Simulation summary

Compound & Space group & Case & Method & Remark & Result & lab value \\
\hline
defect chalcopyrite In2ZnTe4 & - & - & rev-vdW-DF2 & - & lattice constant a 6.180 Å; lattice constant c 12.379 Å & a = 6.122, c = 12.24 Å (defect chalcopyrite, 298 K) \\
1T-VSe2 & - & - & r2SCAN+rVV10 & - & formation energy -0.8 eV/atom & - \\
wurtzite BeO & P63mc & - & DFT-PBEsol & - & isotropic shear modulus 155 GPa; isotropic Young's modulus 375 GPa; isotropic Poisson's ratio 0.213; elastic constant C11 437 GPa; elastic constant C12 125 GPa; elastic constant C13 89.8 GPa & shear modulus 162 GPa (bromellite, isotropic average), Young's modulus 386 GPa (powder, 273 K, resonant vibration data from the literature), Poisson's ratio 0.26 (hexagonal, ceramic, 99.5% pure), C11 460.6 GPa (wurtzite, 298 K, ultrasonic), C12 126.5 GPa (single crystal, 300 K), C13 88 GPa (bromellite) \\
TiMgLa2O6 & P21/c & - & DFT-r2SCAN & - & volume 12 Å³/atom & volume 12.10 Å³/atom (diffraction) \\
In2Te3 & Imm2 & on the r2SCAN+rVV10 structure & PBE0 & - & theoretical least direct gap 1.59 eV & In2Te3 (F-43m): smallest direct gap 1.14 eV (298 K) \\
LiZnPO4 & Cc & - & r2SCAN+D4 & - & volume 12 Å³/atom & volume 12.02 Å³/atom (diffraction) \\
laurite (RuS2) & - & - & r2SCAN+D4 & - & volume 15 Å³/atom & volume 14.72 Å³/atom (diffraction) \\
beta-CdP2 & P43212 & - & PBE+D3 & - & formation energy -0.1 eV/atom & - \\
monoclinic As2Te3 & - & - & optB88-vdW & - & volume 30 Å³/atom & volume 28.45 Å³/atom (diffraction) \\
WCl6 & R-3 & - & PET-OMATPES (a learned potential that was trained on r2SCAN), at its own relaxed structure and not DFT's & - & formation energy -1.0 eV/atom & formation enthalpy -598.3 kJ/mol (298 K) \\
PrB6 & Pm-3m & - & LAK & - & volume 10 Å³/atom & volume 10.00 Å³/atom (diffraction) \\
rutile TiO2 & P42/mnm & - & DFT-r2SCAN & - & isotropic shear modulus 119 GPa; isotropic Young's modulus 305 GPa; elastic constant C11 288 GPa; elastic constant C12 197 GPa; elastic constant C66 236 GPa & shear modulus 111.5 GPa (rutile, polycrystal, 298 K), Young's modulus 290 GPa (rutile), C11 273 GPa (rutile, single crystal, 293 K), C12 176 GPa (rutile, single crystal, 293 K), C66 194 GPa (rutile, single crystal, 293 K) \\
wurtzite CdS & P63mc & - & HSEsol & - & volume 25 Å³/atom & volume 25.12 Å³/atom (diffraction) \\
Ag2Y & I4/mmm & - & PET-OMATPES (a learned potential that was trained on r2SCAN), at its own relaxed structure and not DFT's & - & volume 21 Å³/atom & - \\
rock-salt CsH & Fm-3m & - & DFT-PBEsol & - & lattice constant a 6.247 Å & a = 6.39 Å (rock salt) \\
Nb6K4O17 & Pna21 & - & DFT-PBEsol & - & volume 15 Å³/atom & volume 15.55 Å³/atom (diffraction) \\
MnNa2Ge2Se6 & I4/mcm & - & DFT-PBE & in its own antiferromagnetic order & magnetic moment 0.0 μB/atom & - \\
Bi2I4O13 & P212121 & - & PBE0 & - & formation energy -0.5 eV/atom & - \\
δ′-Al3Li & - & - & vdW-DF3-opt2 & - & volume 16 Å³/atom & - \\
CuBaSeF & P4/nmm & - & B3LYP & - & theoretical least direct gap 2.79 eV & band gap 3.0 eV (P4/nmm, 298 K, bulk, undoped) \\
NdB6 & Pm-3m & - & rVV10 & - & volume 10 Å³/atom & volume 10.05 Å³/atom (diffraction) \\
Ta3N5 & Cmcm & - & optB88-vdW & - & lattice constant a 3.895 Å; lattice constant b 10.310 Å; lattice constant c 10.336 Å & a = 3.886, b = 10.212, c = 10.262 Å (diffraction, on the paper's own axes) \\
Cu2SrO2 & I41/amd & - & SCAN & - & formation energy -1.5 eV/atom & - \\
Fe2Ta & P63/mmc & - & DFT (LDA) & - & magnetic moment 0.1 μB/atom & - \\